- BaHgZnSb2 [Pnma]: DFT (r2SCAN) volume 30.4 Å³ per atom
- molybdenum rhenium carbide Mo2Re2C3 [P63/mmc, no. 194]: DFT (PBE) volume 10.9 Å³ per atom
- lithium beryllium hydride LiBe5H11 [C2221, no. 20]: DFT (r2SCAN) volume 8.2 Å³ per atom
- ordered CsSn0.5Ge0.5I3 [Fm-3m, no. 225]: r2SCAN+rVV10 volume 43.7 Å³ per atom
- cesium hexafluorobromate (CsBrF6) [R-3, no. 148]: r2SCAN+rVV10 volume 17.0 Å³ per atom [observed: volume 17.48 Å³/atom (diffraction)]
- intermetallic NaTl2Bi [P4/mmm, no. 123]: DFT (r2SCAN) volume 29.3 Å³ per atom
- Rh3ZnAl2 [P-3m1]: DFT (r2SCAN) volume 13.2 Å³ per atom
- Na2CdSiO4 [I-42m, no. 121]: DFT (r2SCAN) volume 13.5 Å³ per atom
- calcium iridium nitride Ca5Ir2N6 [I4/mmm, no. 139]: DFT (r2SCAN) volume 15.5 Å³ per atom
- potassium hexafluoroarsenate (KAsF6) [R-3, no. 148]: r2SCAN+rVV10 volume 13.2 Å³ per atom [observed: volume 14.17 Å³/atom (291 K, diffraction)]
- potassium indium selenide KInSe2 [I4/mcm, no. 140]: DFT (PBE) volume 30.0 Å³ per atom [observed: KInSe2 (C2/c): volume 31.17 Å³/atom (diffraction)]
- scandium titanium vanadium silicide Sc3TiVSi4 [P21, no. 4]: DFT (PBE) volume 16.7 Å³ per atom
- Y2NiIr6 [R-3m]: DFT (r2SCAN) volume 16.9 Å³ per atom
- cesium uranate (Cs2UO4) [I4/mmm, no. 139]: hybrid DFT (HSE06) volume 20.9 Å³ per atom
- PaBC [I41/amd]: DFT (r2SCAN) volume 12.8 Å³ per atom
- molybdenum nickel silicide Mo2Ni3Si [P63/mmc, no. 194]: DFT (r2SCAN) volume 12.0 Å³ per atom
- AlSb [F-43m]: DFT (PBE) volume 30.2 Å³ per atom [observed: volume 28.86 Å³/atom (diffraction)]
- La2ZnSb4 [I-4m2]: DFT (r2SCAN) volume 28.9 Å³ per atom
- full-Heusler MnCo2As: DFT (r2SCAN) volume 11.8 Å³ per atom
- YBiCl6 [P-3]: r2SCAN+D4 volume 24.6 Å³ per atom
- rubidium zinc antimonide RbZn3Sb3 [Fmmm, no. 69]: r2SCAN+rVV10 volume 29.6 Å³ per atom
- scandium tungsten boride Sc2WB6 [P63/mmc, no. 194]: DFT (PBE) volume 9.3 Å³ per atom
- intermetallic NbBi [P4/nmm, no. 129]: DFT (PBE) volume 25.3 Å³ per atom
- cinnabar-type mercury selenide [P3221, no. 154]: r2SCAN+D4 volume 26.7 Å³ per atom [observed: HgSe (F-43m): volume 28.15 Å³/atom (diffraction)]
- 4H-aluminum nitride: DFT (r2SCAN) volume 10.4 Å³ per atom
- Hg2OBr [C2/c]: r2SCAN+D4 volume 25.1 Å³ per atom
- cesium sodium selenide Cs2NaSe2 [I4/mmm, no. 139]: DFT (PBE) volume 38.7 Å³ per atom
- lanthanum copper nickel oxide La2CuNiO5 [C2/m, no. 12]: DFT (r2SCAN) volume 12.9 Å³ per atom
- rubidium copper zinc fluoride RbCuZnF6 [Imma, no. 74]: DFT (r2SCAN) volume 14.6 Å³ per atom
- tantalum rhenium telluride TaReTe4 [Pmma, no. 51]: r2SCAN+rVV10 volume 26.2 Å³ per atom
- gallium ruthenium oxide GaRuO4 [P21/c, no. 14]: DFT (r2SCAN) volume 10.3 Å³ per atom
- B2 ScCd [Pm-3m, no. 221]: DFT (r2SCAN) volume 21.8 Å³ per atom